Simulation summary

crystal & space group & method & total (electronic + ionic) dielectric constant & observed \\
\hline
zinc-blende AlP & F-43m & PBEsol & 10.5 & static permittivity 9.8 (compilation) \\
CsMgAuSe2 & Cmme, orthorhombic & PBEsol & 10.3 & - \\